Calculated properties

formula & space group & case & method & remark & top zone-centre optical mode [cm^-1] & experimental value \\
\hline
KTaO3 (potassium tantalum oxide) & Pm-3m, cubic & +2% axial strain in the [111] direction & GGA-PBEsol & without LO-TO splitting & 532 & unstrained KTaO3 (cubic perovskite, Pm-3m): highest zone-centre phonon 838 cm⁻¹ (232 K, infrared reflectance) \\
C1 Si1 Ta2 & Imm2, orthorhombic & same cell size and shape as W2SiC & GGA-PBEsol & without LO-TO splitting & 543 & - \\
Rb2LiBi intermetallic & Cmcm, orthorhombic & -1% (001) biaxial strain & HSE & without LO-TO splitting & 414 & - \\
CaAl2Te4 & I422 & - & BEEF-vdW & without LO-TO splitting & 335 & - \\
Mg2Cd4Se5Te & P3m1 & - & r²SCAN & without LO-TO splitting & 299 & - \\
PtAu2Zn3 intermetallic & P4/mmm, tetragonal & - & DFT-LDA & without LO-TO splitting & 209 & - \\
InGa5P6 (indium gallium phosphide) & R3, rhombohedral & - & GFN1-xTB (tight binding) & without LO-TO splitting & 347 & - \\
MgYZn2Pb intermetallic & I-4m2, tetragonal & - & HSE & without LO-TO splitting & 255 & - \\
SnSi3 (tin silicide) & P-4m2, tetragonal & P = 2 GPa & PBEsol+SOC & without LO-TO splitting & 468 & - \\
As1 Rb2 Sb1 Zn2 & P-6m2, hexagonal & - & GGA-PBEsol & without LO-TO splitting & 223 & - \\
fluorite-type nickel disilicide & - & -2.25% biaxial strain in (110), no Poisson relaxation & GGA-PBEsol & without LO-TO splitting & 370 & - \\
γ-Ge3N4 & Fd-3m & - & r2SCAN+D3(BJ) & without LO-TO splitting & 865 & highest zone-centre phonon 854 cm⁻¹ (polycrystal, Raman) \\